DFT results

ordered Cd0.25Hg0.25Zn0.5Te in I-4 (+2.25% axial strain in the [110] direction) was studied in PBEsol, where its calculated bandgap equals 0.41 eV.
In experiments on AlN (P63mc), the volume is 10.43 Å³/atom (diffraction). AlN in Fm-3m was studied in PBE, where its volume per atom equals 8.4 Å3/atom.